- FNa (No. 194): GW (G0W0 from PBE) calculated bandgap energy 10.12 eV; vs experiment: FNa (NaCl structure, Fm-3m): band gap = 11.6 eV
- Ba2O6TiZr (No. 123), under biaxial strain of -1.5% in the (110) plane, other dimensions fixed: PBE calculated bandgap energy 2.27 eV; vs experiment: unstrained Ba2O6TiZr (alloy, Pm-3m): band gap = 3.3 eV (diffuse reflectance)
- Al2CaHfO6 (No. 44): HSE06@PBE calculated bandgap energy 6.05 eV
- O5SnW (No. 6): PBE calculated bandgap energy 0.51 eV
- AsBiO4 (No. 63): HSE06 calculated bandgap energy 2.98 eV
- BN2Ni (No. 187), lattice parameters set to FeBN2 values: rev-vdW-DF2 calculated bandgap energy 0.00 eV
- BaSi2 (No. 62): HSE06@PBE calculated bandgap energy 1.16 eV; vs experiment: band gap = 1.3 eV (orthorhombic, BaSi2 type, 300 K, indirect; one of two listed values)
- ordered GaTe0.5Se0.5 (No. 156), P3m1 atomic arrangement with 40% mixed pairs: LDA calculated bandgap energy 0.20 eV; vs experiment: GaTe0.5Se0.5 (alloy, monoclinic, C2/m): band gap = 1.8 eV (nanostructure, photoluminescence)
- ordered Ge0.5Si2.5N4 (No. 6), (001) plane strained biaxially by -1.5%: HSE06@PBE calculated bandgap energy 5.72 eV
- h-BN (No. 194), uniaxial [1-100] strain of +1.6%: GW (G0W0 from PBEsol) calculated bandgap energy 5.02 eV; vs experiment: unstrained BN (h-BN, P63/mmc): band gap = 5.9 eV (approximate)
- Mo2S2SeTe (No. 156), uniaxial [11-20] strain of +0.5%: rev-vdW-DF2 calculated bandgap energy 0.23 eV
- C8HfSi7 (No. 156): PBEsol calculated bandgap energy 0.87 eV
- Ni5Pt (No. 65), uniaxial [001] strain of -1%: PBE calculated bandgap energy 0.00 eV
- PtS5SeSn2 (No. 156), uniaxial [0001] strain of -0.5%: HSE06@PBE calculated bandgap energy 1.11 eV
- PtSiW (No. 38): PBE calculated bandgap energy 0.00 eV
- Al4AsP3 (P-43m): PBE calculated bandgap energy 1.29 eV
- BiSbTe3, 2D slab: LDA calculated bandgap energy 0.68 eV
- Cd2Sn3O8 (C2/m): HSE06@PBE calculated bandgap energy 2.75 eV
- ordered WS1.25Se0.75 (No. 156), under biaxial strain of -1.5% in the (0001) plane, other dimensions fixed: PBE0@PBE calculated bandgap energy 1.83 eV
- ordered CoGe1.75Si0.25 (No. 5), +1.5% strain along [100], no Poisson relaxation: RPBE calculated bandgap energy 0.00 eV
- tetragonal Bi2Pd, (001) plane strained biaxially by +2.4%: PBE+D3(BJ) calculated bandgap energy 0.00 eV; vs experiment: unstrained Bi2Pd (β, I4/mmm): band gap = 0 eV (a metal, no gap)
- As2F12KRb (No. 2), under biaxial strain of +1.6% in the (001) plane, other dimensions fixed: HSE06@PBE calculated bandgap energy 7.76 eV
- Mn6IrPtN2 (P4/mmm): HSE06 (remark: doubtful) calculated bandgap energy 0.00 eV
- C6Si5Sn (No. 156), uniaxial [0001] strain of +2%: revPBE+D3(BJ) calculated bandgap energy 0.84 eV